Simulation summary

tetragonal Sr2InBi5 (No. 139) (starting from orthorhombic Fmmm) was studied in r2SCAN+SOC, where its volume per atom equals 32 Å³/atom. cubic Pd3Cd7 (No. 229) was studied in PBEsol, where its volume per atom equals 20 Å³/atom. Within r2SCAN, L10 NiFe is found to have a volume per atom of 11 Å³/atom. Measurements on it find a volume of 11.49 Å³/atom (diffraction). triclinic C2H6N10O2 (No. 2) was studied in r2SCAN+D3(BJ), where its volume per atom equals 9 Å³/atom. Measurements on it find a volume of 8.73 Å³/atom (153 K, diffraction). tetragonal Mg4Pt3In (No. 123) was studied in r2SCAN, where its volume per atom equals 17 Å³/atom. tetragonal Pd9Ni2S (No. 123) was studied in MACE-MPA-0 (machine-learned potential), where its volume per atom equals 15 Å³/atom. Within PET-MAD-S 1.6 (machine-learned potential), trigonal NaCuCdS2 (No. 156) (pressurized to 6 GPa) is found to have a volume per atom of 18 Å³/atom. monoclinic C10H18 (No. 14) was studied in r2SCAN+D3(BJ), where its volume per atom equals 7 Å³/atom. In experiments on it, the volume is 8.67 Å³/atom (150 K, diffraction).